{"formula": "Ba2ZrTiO6", "sg": "P4/mmm", "xc": "GGA-PBEsol", "volume [Å³ per atom]": 13.5}
{"formula": "zinc-blende SnC", "sg": "F-43m", "xc": "LDA", "volume [Å³ per atom]": 15.6}
{"formula": "Mg4ZnO5", "sg": "I4/m", "xc": "GGA-PBEsol", "volume [Å³ per atom]": 9.4}
{"formula": "Zn3HgS4", "sg": "P-43m", "xc": "GGA-PBEsol", "volume [Å³ per atom]": 20.7}
{"formula": "orthorhombic vanadium pentoxide", "sg": "Pmmn", "expt.": "volume = 12.80 Å³/atom (292 K, diffraction)", "xc": "PET-OMat-S+D3(BJ) (machine-learned potential)", "volume [Å³ per atom]": 13.0}
{"formula": "Ni4AgCuSb2", "sg": "P4/mmm", "xc": "LDA", "volume [Å³ per atom]": 13.4}
{"formula": "Ti2Co4AgAl", "sg": "Cmmm", "xc": "GGA-PBEsol", "volume [Å³ per atom]": 12.3}
{"formula": "Ta3Nb4W", "sg": "Pmmm", "xc": "GGA-PBEsol", "volume [Å³ per atom]": 17.3}
{"formula": "CaZn2Sb2", "sg": "P-3m1", "expt.": "volume = 25.50 Å³/atom (diffraction)", "xc": "MACE-MPA-0 (machine-learned potential)", "volume [Å³ per atom]": 26.3}
{"formula": "rock-salt scandium phosphide", "sg": "Fm-3m", "expt.": "volume = 18.74 Å³/atom (diffraction)", "xc": "PET-OMat-S (machine-learned potential)", "volume [Å³ per atom]": 18.8}
{"formula": "scandium oxide", "sg": "Pbcn", "expt.": "Sc2O3 (Ia-3): volume = 11.80 Å³/atom (diffraction)", "xc": "r²SCAN", "volume [Å³ per atom]": 11.4}
{"formula": "Zn8SeS6O", "sg": "F-43m", "xc": "LDA", "volume [Å³ per atom]": 18.1}
{"formula": "ScZrGa2", "sg": "Pmmm", "xc": "PET-OMAD-S (machine-learned potential)", "volume [Å³ per atom]": 18.0}
{"formula": "Lu3AlO6", "sg": "R-3", "xc": "r²SCAN", "volume [Å³ per atom]": 12.4}
{"formula": "HfSnS4", "sg": "Imma", "xc": "PET-OMAD-S (machine-learned potential)", "volume [Å³ per atom]": 22.7}
{"formula": "Mg2TiGeO6", "sg": "R3", "xc": "SevenNet-l3i5 (machine-learned potential)", "volume [Å³ per atom]": 10.3}
{"formula": "Ti2N2O", "sg": "Cmc2_1", "xc": "GGA-PBEsol", "volume [Å³ per atom]": 16.3}
{"formula": "Sr2HfRuO6", "sg": "P4/mmm", "xc": "GGA-PBE", "volume [Å³ per atom]": 13.3}
{"formula": "Cs4NaAgTa2S8", "sg": "F222", "xc": "GGA-PBEsol", "volume [Å³ per atom]": 32.8}
{"formula": "orthorhombic tridymite (silica)", "sg": "C222_1", "expt.": "volume = 15.08 Å³/atom (diffraction)", "xc": "non-SCC DFTB (tight binding)", "volume [Å³ per atom]": 13.9}
{"formula": "Si3GeC2", "sg": "Pm", "xc": "GFN1-xTB (tight binding)", "volume [Å³ per atom]": 14.8}
{"formula": "Li2BaCaH6", "sg": "Fm-3m", "xc": "r²SCAN", "volume [Å³ per atom]": 11.2}
{"formula": "alpha-gallium oxide", "expt.": "Ga2O3 (C2/m): volume = 10.44 Å³/atom (273 K, diffraction)", "xc": "GGA-PBEsol", "volume [Å³ per atom]": 9.7}
{"formula": "TaNbP2O10", "sg": "P4mm", "xc": "WC", "volume [Å³ per atom]": 11.9}
{"formula": "TaMo2", "sg": "Fmmm", "xc": "EAM (force field)", "volume [Å³ per atom]": 16.3}
{"formula": "NaBi3", "sg": "P63/mmc", "xc": "AM05", "volume [Å³ per atom]": 30.2}
{"formula": "Ba2InBi", "sg": "Amm2", "xc": "GGA-PBE", "volume [Å³ per atom]": 42.3}
{"formula": "ferroelectric LiTaO3", "sg": "R3c", "expt.": "volume = 10.57 Å³/atom (293 K, diffraction)", "xc": "MACE-MPA-0 (machine-learned potential)", "volume [Å³ per atom]": 10.9}
{"formula": "Zn2SeTe", "sg": "P3m1", "xc": "Stillinger-Weber (force field)", "volume [Å³ per atom]": 25.6}
{"formula": "RuIn3", "sg": "P4_2/mnm", "xc": "PET-OMAD-S (machine-learned potential)", "volume [Å³ per atom]": 22.0}
{"formula": "ZrNbN2", "sg": "P-6m2", "xc": "MACE-MPA-0 (machine-learned potential)", "volume [Å³ per atom]": 11.4}
{"formula": "TaNbW2Se7Te", "sg": "Cm", "xc": "PBE+D3(BJ)", "volume [Å³ per atom]": 21.0}